DFT results

ordered AlP0.5As0.5 (Cm) was studied in DFT (LDA) (remark: doubtful: it includes the strain energy of another functional's geometry), where its E_f equals -0.55 eV atom⁻¹.

Al3P2As (C222) was studied in MACE-MPA-0 (machine-learned potential), where its E_f equals -0.58 eV atom⁻¹.

ordered Mg3Sb0.5As1.5 (Cm) was studied in DFT-PBE, where its E_f equals -0.53 eV atom⁻¹.

Within DFT (r2SCAN), LaY3O6 (P3m1) is found to have an E_f of -3.77 eV atom⁻¹.

Within DFT-PBE, Ag5Hg (P3m1) is found to have an E_f of 0.04 eV atom⁻¹.

Within r²SCAN+rVV10, a sheet of Hf3ZrSe8 (C2/m) (1 layer) (remark: doubtful: it includes the strain energy of another functional's geometry) is found to have an E_f of -1.48 eV atom⁻¹.

ordered Al2Zr0.5Ti0.5O5 (Amm2) was studied in DFT-PBEsol, where its E_f equals -3.12 eV atom⁻¹.

BaGa3Sn2 (P-3m1) was studied in SevenNet-0 (machine-learned potential), where its E_f equals -0.31 eV atom⁻¹.

B27-titanium monoboride was studied in DFT-PBEsol, where its E_f equals -0.88 eV atom⁻¹. When it is measured, the formation enthalpy is -160.2 kJ/mol (orthorhombic, 298 K).

Within DFT-PBEsol, Al4AsP3 (P-43m) is found to have an E_f of -0.54 eV atom⁻¹.

Within AM05, Al2InGa3AsN5 (P3) (remark: doubtful: it includes the strain energy of another functional's geometry) is found to have an E_f of -0.63 eV atom⁻¹.

ordered Ge0.75Si0.25 (Pmn2_1) was studied in DFT-PBEsol, where its E_f equals 0.03 eV atom⁻¹.

FeSi-type rhodium germanide was studied in DFT-PBE (remark: doubtful: it includes the strain energy of another functional's geometry), where its E_f equals -0.49 eV atom⁻¹. In experiments on RhGe (Pnma), the formation enthalpy is -110 kJ/mol, or -0.59 eV per atom (by direct synthesis calorimetry).

Within PET-OMat-S (machine-learned potential), Zr2VN3 (P-3m1) is found to have an E_f of -1.50 eV atom⁻¹.

Sn2SSe (Pmn21) was studied in vdW-DF (remark: doubtful: it includes the strain energy of another functional's geometry), where its E_f equals -0.51 eV atom⁻¹.

Within DFT (r2SCAN), rubidium hexafluoroantimonate (RbSbF6) (R-3) is found to have an E_f of -2.79 eV atom⁻¹.

Sb3Al2GaP2As4 (Cm) was studied in MACE-MPA-0 (machine-learned potential), where its E_f equals -0.11 eV atom⁻¹.

Within PET-MAD-S 1.6+D3(BJ) (machine-learned potential), a nanosheet of ordered In0.5Ga0.5S (R3m) (1 layer) is found to have an E_f of -0.71 eV atom⁻¹.

PdIr3Co6 (Pm) was studied in DFT-PBEsol, where its E_f equals 0.10 eV atom⁻¹.

KScHf2O6 (Pmm2) was studied in SevenNet-0 (machine-learned potential), where its E_f equals -3.15 eV atom⁻¹.

Within MACE-MPA-0+D3(BJ) (machine-learned potential), HfSiC2 (R3m) is found to have an E_f of 0.08 eV atom⁻¹.

Within DFT (LDA), CoCuAl2 (P4/mmm) (remark: doubtful: it includes the strain energy of another functional's geometry) is found to have an E_f of -0.46 eV atom⁻¹.

low cristobalite (silicon dioxide) was studied in DFT (r2SCAN), where its E_f equals -3.01 eV atom⁻¹. Experimentally, SiO2 (P43212) has a formation enthalpy of -3.142 eV/atom (α-cristobalite, 298 K).

A nanosheet of ordered ZrSTe0.5Se0.5 was studied in DFT-PBE (remark: doubtful: it includes the strain energy of another functional's geometry), where its E_f equals -1.35 eV atom⁻¹.